Simulation summary

Formula, Space group, System, Functional, Remark, Result, observed
Mo((CH3)3CN)2(N(CH3)2)2 adsorbed on Mo(110) precovered with 24.0 B per nm², -, 1.75 nm² cell, optB88-vdW//rev-vdW-DF2, the same calculation in rev-vdW-DF2 missed its lab check on clean surfaces; the search may have missed a lower arrangement of the layer, adsorption energy (negative values indicate binding) -4.10 eV, -
the reaction cyclo[CCCHCHCHCH]* → cyclo[CCCCHCHCH]* + H* on Al-terminated Al3Ti(110), -, -, optB88-vdW//rev-vdW-DF2, not checked against measurements, "surface reaction energy ΔE, each adsorbate in its own cell 0.65 eV", -
the coincidence interface of Si-terminated CoSi2(111) with N-terminated wurtzite AlN(000-1), -, "matched at 9:13 surface cells, rotated by 13.9°, AlN strained by 0.7% and 0.7%", r2SCAN+rVV10, the same calculation in r2SCAN missed its lab check; an idealized interface; depends a little on the partner's thickness, work of adhesion 3.73 J/m², -
4H-silicon carbide, -, "C-site S, on the hexagonal site of C, net spin 1 μB at charge +1 and 0 μB at charge 0", DFT-HSE06, such energies were too low in their lab check, "vertical photoionisation energy for electron release from charge state 0 0.93 eV; photon energy of vertical emission on hole capture at charge 0, if radiative 2.21 eV; optical ionization energy (vertical) for hole detrapping from charge +1 3.12 eV", -
wurtzite CoO(0001) with 5.7 bridging OH per nm² (a model of native cobalt oxide), -, "reaction O-H* + HfCl4 → O-HfCl3* + HCl, 1.40 nm² cell, gas at 10 Pa", transition-state theory on optB88-vdW//r2SCAN+rVV10, r2SCAN+rVV10 missed its lab check on sticking probabilities; other bonds change too; the products lie above the transition state; the saddle covers only an earlier part of the step; the saddle covers only part of the step; this method nearly closes the oxide's gap; with estimated vibrations, log10 of the reaction probability per impingement at T = 250 °C 0.0, -
"NH2- and H-passivated Si(100)-2×1 with one of each per dimer, lined up on opposite sides of the dimer row", -, "reaction N-H* + GaMe3 → N-GaMe2* + CH4 (first ligand exchange), 1.18 nm² cell", r2SCAN+rVV10, "its k-points omit Γ, so the gap may be too wide", slab HOMO energy vs. vacuum before reaction -4.53 eV; lowest unoccupied energy level of the starting slab with respect to vacuum -3.01 eV; ε_HOMO of the product slab relative to the vacuum level after removal of any volatile product -4.77 eV, -
bare tungsten(110), -, "tetrakis(dimethylamido)molybdenum adsorbed on a full inhibitor layer of acetic acid (bound by AcOH → C2H3O2* + ½ H2; 7.4 per nm²), 1.48 nm² cell", transition-state theory on optB88-vdW//r2SCAN+rVV10, not checked against measurements; with estimated vibrations, log10 of the molecular desorption rate constant in s⁻¹ at 150 °C 11.4; log10 of the molecular desorption rate constant in s⁻¹ at 250 °C 12.8, -
densified a-SiO2, -, "one Kr atom, at one cell's bottleneck, in a ring of 7 Si and 7 O atoms, centred 1.91 Å from the nearest atom of the undisturbed glass, closest contact Kr to O 2.63 Å", PBE0-D3(BJ) on r2SCAN+rVV10 geometries, not checked against measurements; the glass is a bond-switching model, "ETS − E_gas for permeation (TS: highest point of the easiest path through the glass, gas: free-gas reference state) 3.17 eV; overall diffusion barrier along the optimal minimum-energy path (MEP) through the glass, referenced to the lowest-energy site 2.88 eV", -
a-In–Ga–Zn–O with cation ratio In:Ga:Zn = 1:3:2, -, "O atom (bonded to 3 Ga; 3.09 Å from the defect) at interstitial H (charge +1; as a hydroxyl; nearest metals Ga at 2.3 Å, Zn at 2.4 Å, Ga at 3.3 Å, Zn at 3.3 Å and Zn at 3.4 Å)", DFT-r2SCAN, "not checked against measurements; a learned potential made the glass; without the cell's charged background, about 0.2 eV higher per unit of positive charge; with the core hole its sign may differ", "O 1s binding energy shift without final-state effects, relative to the O average in the defect-free film 0.69 eV; initial-state chemical shift of the O 1s XPS binding energy from the same atom's defect-free value 0.13 eV", -
thin melt-quenched Ru cap on face-centered cubic Cu(100), -, "layer of 30 atoms per nm², mean of 2 samples, 102 Å² surface cell", DFT-r2SCAN, "not checked against measurements; a learned potential made the layer; so thin a layer can crystallize, which makes the result depend on the cell", share of surface-reflected electrons that conserve k∥ 0.15; fraction of electron reflection that is interband 0.00, -
interstitial O in amorphous InGaZnO4, -, "at a site where it rests at charge 0 as a peroxide ion, with O bonded to Zn at 1.95 Å, Zn at 2.06 Å, and O bonded to Ga at 1.90 Å, In at 2.32 Å, Fermi level at the conduction band minimum, against ½O2", HISS, "a learned potential made the glass; not checked against measurements, and a related check on crystals missed; one site in one model", E_f (q = 0) 0.62 eV; E_f (q = -2) -1.59 eV, -
V2AlC, P63/mmc, "interstitial H, most stable site, H next to 3 V and 3 Al and 1 C", DFT-r2SCAN, -, "H LVM energy (lowest of 3 modes, fixed host) 101 meV; H LVM energy (middle of 3 modes, fixed host) 101 meV; vibrational quantum hν of H in a rigid host (stiffest of three modes) 144 meV", -
C incorporated at one Si lattice site lying 4.2 Å under the mixed Ru/Si termination of CsCl-type RuSi(110), -, C relaxes off the site, RPBE on rescaled rev-vdW-DF2 geometries, the same calculation in rev-vdW-DF2 missed its lab check on pure metals, "E_sub (C from CH4(g) − 2 H2(g), Si to Si(s)) 4.31 eV", -
CuAu-I ordered InGaAs2, P-4m2, "C on As's site, an ordered alloy, in its lowest form at each charge", DFT-HSE06, not checked against measurements, "min eig(Pij), elastic dipole tensor, q = -1, EF − E_VBM = 0 (positive for expansion) -13.9 eV; P2 (principal elastic dipole components ordered P1 ≤ P2 ≤ P3, positive = expansive), q = -1, EF = E_VBM -11.7 eV; largest principal value of the elastic dipole tensor in charge state -1 with the Fermi level at the VBM (positive for lattice expansion) -10.3 eV", -
bare ruthenium(0001), -, "reaction MoCl5 → MoCl4* + Cl* at a full inhibitor layer of acetic acid (bound by AcOH → C2H3O2* + ½ H2; 7.6 per nm²), 1.57 nm² cell, gas at 10 Pa", transition-state theory on optB88-vdW//r2SCAN+rVV10, "not checked against measurements; each molecule is taken to wait as the bound ion; the adsorbed precursor is ionized, so this holds only at about one per cell; the inhibitors move aside, over an unknown barrier; with estimated vibrations", "kB T² d ln k/dT for the reaction from the adsorbed state at 400 °C 2.36 eV; log k (base 10, k in s⁻¹) for the surface reaction from the adsorbed state at 400 °C -6.2; base-10 logarithm of the per-site forward rate in s⁻¹ at 400 °C, assuming no reverse reaction -8.4", -
SrTiO3–LaAlO3 perovskite superlattice with (110) orientation, -, "3 and 1 cation planes in turn, stress-free, space group Pmma, pseudocubic axes a ≤ b", DFT-PBEsol, the same calculation in r2SCAN+rVV10 missed its lab check; its symmetry isn't settled; omits the quantum motion that keeps real SrTiO3 non-polar, soft-mode frequency (E ∥ a) 100 cm^-1; b-axis soft-mode frequency 100 cm^-1; frequency of the c-polarised soft phonon 70 cm^-1; soft-mode fraction of the ionic dielectric constant along a 0.28; relative weight of the soft mode in the phonon part of the permittivity (E ∥ b) 0.28; soft-mode dielectric strength normalised to the sum over all polar phonons (E ∥ c) 0.50, -
oxygen vacancy in amorphous In–Ga–Zn–O (In:Ga:Zn = 4:2:3), -, "168-atom sample no. 4, Fermi level at the conduction band minimum, against ½O2", HISS, a learned potential made the glass; not checked against measurements, ΔEf(min) + ΔEm(long-range) for charge state +2 4.41 eV, -
a-SiN:H with 20 at.% H (Si44N62H26 model), -, "reaction Si-H + H2 → Si-H + H2 of one molecule with one Si-H bond, at one 1.48 Å bond picked for a low transition state, with the attacked Si bonded to 1 H and 3 N, and the leaving H to 1 Si", r2SCAN+rVV10, the glass is a bond-switching model; other bonds change too, ZPE(TS) − ZPE(free gas) − ZPE(empty glass) 0.13 eV, -
alpha-aluminum oxide, "R-3c, rhombohedral", "Al-site Sb, in its lowest form at each charge", DFT-HSE06, not checked against measurements, "relaxation volume ΔV_rel of the 0 charge state 14.2 Å³; biaxial strain coefficient of the formation energy, (001) plane, tensile strain positive, charge state q = 0 -484 meV/%; ∂E_form/∂ε for [100] uniaxial loading with free lateral relaxation, tensile strain positive, charge 0 -170 meV/%", -
"a-Si2N2O (NH2: 1.7 nm⁻², OH: 3.4 nm⁻², NH: 3.4 nm⁻²)", -, "reaction OH* + aniline → NHPh* + H2O, 1.18 nm² cell", r2SCAN+rVV10, this method missed its lab check on barriers; its edge-sharing tetrahedra may be unusually reactive; one patch of a glass that a learned potential made; the slab has a lower form, Ea from the adsorbed state 1.77 eV; TS energy relative to separated reactants 0.93 eV, -
decomposition of adsorbed Al(C2H5)Cl2 to adsorbed AlCl2 and adsorbed C2H5 on Al-terminated θ-CuAl2(001), -, -, harmonic transition-state theory on rev-vdW-DF2, this method missed its lab check on barriers, "log10 of the forward rate constant in s⁻¹ at 200 °C 5.3; log10 of the forward rate constant in s⁻¹ at 300 °C 6.5; log10 of the forward rate constant in s⁻¹ at 400 °C 7.3; log10 of the reverse rate constant in s⁻¹ at 300 °C, per site at unit coverages 7.7; log10 of the reactive sticking coefficient at 300 °C 0.0", -
"clean Si0.5Ge0.5(001)-2×1, strained to the lattice of Si (−2.0%)", -, "reaction AsH3(g) → AsH2* + H* (dissociative adsorption; AsH2 goes to the Ge atom and H to the Si atom) at the two atoms of one dimer (bare Si and bare Ge), 2.36 nm² cell", transition-state theory on HSE06-D3(BJ)//r2SCAN+rVV10, r2SCAN+rVV10 missed its lab check on barriers; a higher saddle may lie on the way; one random arrangement of the alloy, log10 of the gas-surface reaction rate in s⁻¹ per free site at a reactant gas pressure of 1 Torr and 400 °C 2.8; log10 of the gas-surface reaction rate in s⁻¹ per free site at a reactant gas pressure of 1 Torr and 600 °C 3.0; log10 of the gas-surface reaction rate in s⁻¹ per free site at a reactant gas pressure of 1 Torr and 800 °C 3.1; log10 of the gas-surface reaction rate in s⁻¹ per free site at a reactant gas pressure of 1 Torr and 1000 °C 3.2, -
"initially bare anatase TiO2(101), after replacing 2.6 O per nm² by 2 F each", -, 1.16 nm² cell, r2SCAN+rVV10, -, "initial mean Bader charge of surface Ti later bonded to 1 added F 2.33 e; mean net atomic charge (Bader) after modification, surface Ti with 1 added F neighbours 2.38 e; mean d(Ti–O) of intact back bonds, pre-modification, surface Ti receiving 1 added F 1.999 angstrom; avg. Ti-O back bond length, modified surface, intact bonds, surface Ti with 1 added F 1.938 angstrom", -
Zr2NiP2, "P63/mmc, hexagonal", -, DFT-r2SCAN, -, lattice parameter a 3.755 angstrom; c 13.143 angstrom, "a = 3.772, c = 12.886 Å (hexagonal Zr2NiP2 type, 300 K, powder XRD)"
Ru2Al3, I4/mmm, "Co on Al's site, the 4e Al site", r2SCAN + defect scattering theory, not checked against measurements; the functionals differ widely, "isotropic average of the dilute-limit defect resistivity per at.% 25.8 μΩ cm per at.%; dρ_0,a/dc (c → 0) 9.69 μΩ cm per at.%; out-of-plane (c-axis) residual resistivity per at.%, dilute limit 58.1 μΩ cm per at.%", -
phosphosilicate glass with one P to eight Si (modelled as Si32P4O74), -, "one H2 molecule, at one cell's bottleneck, in a ring of 9 Si, 2 P and 11 O atoms, centred 1.42 Å from the nearest atom of the undisturbed glass, closest contact H to O 1.98 Å, at the transition state", r2SCAN+rVV10, the glass is a bond-switching model, net molecular charge (Bader) -0.01 e; bond distance within the molecule 0.742 angstrom; greatest distance moved by any atom of the glass 0.92 angstrom; strain energy E_strain of the host glass 0.31 eV, -
ruthenium aluminide, "Pm-3m, cubic", "free-standing [100] nanowire (d = 0.48 nm), 4 atoms per repeat, as Al2Ru2", RPBE on rescaled r2SCAN geometries, this method missed its lab check on elements' work functions, electron work function 3.87 eV, -
gas-phase reaction [CuCl]2 → 2 CuCl, -, -, a collision-limit estimate on ωB97M-V//PBE0-D3(BJ), not checked against measurements, log10 of an upper bound on the high-pressure rate constant in s⁻¹ at 200 °C -6.1; log10 of an upper bound on the high-pressure rate constant in s⁻¹ at 300 °C -2.2; log10 of an upper bound on the high-pressure rate constant in s⁻¹ at 400 °C 0.6, -
a-In–Ga–Zn–O with cation ratio In:Ga:Zn = 4:1:1, -, "O atom (neighbours In at 2.06 Å (which has 5 O), In at 2.09 Å (5 O), In at 2.11 Å (5 O)), defect-free, quenched sample 1, 1 eV broadening, energy scale calibrated to ZnO's measured peak", LAK with a full core hole on r2SCAN geometries, such values missed their lab check; a learned potential made the glass, "oxygen K-edge XAS onset (0.25 Mb cross-section threshold) 531.00 eV; O K-edge XAS intensity-weighted average energy (IWAE, 528–548 eV) 538.22 eV; X-ray absorption peak energy Ep (O K edge, 1st of 2 peaks) 532.9 eV; O K-edge photoabsorption peak location (no. 2 of 2) 538.1 eV", -
gaseous SiF2(NH2)2, -, name: diaminodifluorosilane, binary-encounter-Bethe (BEB) theory on Hartree-Fock orbitals with an ωB97M-V threshold, not checked against measurements, "σ_ion (total, electron impact, 12 eV) 0.233 Å²; σ_ion (total, electron impact, 15 eV) 0.801 Å²; σ_ion (total, electron impact, 20 eV) 2.03 Å²; σ_ion (total, electron impact, 30 eV) 4.84 Å²; σ_ion (total, electron impact, 50 eV) 7.69 Å²; σ_ion (total, electron impact, 70 eV) 8.70 Å²", -
a-In–Ga–Zn–O with cation ratio In:Ga:Zn = 5:1:6, -, "Zn atom (bonded to 4 O; 3.04 Å from the defect) at interstitial H (charge +1; as a hydroxyl; nearest metals In at 2.5 Å, In at 2.7 Å, In at 2.7 Å, Zn at 2.8 Å and Zn at 3.0 Å)", DFT-r2SCAN, such values missed their lab check; a learned potential made the glass, ⁶⁷Zn NQCC (C_Q) 32.3 MHz; asymmetry ηQ of the quadrupole coupling tensor 0.43, -
single gas-phase pair of neutral Si and Pd atoms, -, "lowest electronic state found, relative to the separate atoms", scalar-relativistic ωB97M-V, not checked against measurements, interaction energy at a separation of 0.5 Å 1202.9 eV; interaction energy at a separation of 0.6 Å 686.5 eV; interaction energy at a separation of 0.7 Å 417.5 eV; interaction energy at a separation of 0.8 Å 262.2 eV; interaction energy at a separation of 0.9 Å 162.7 eV; interaction energy at a separation of 1 Å 98.78 eV, -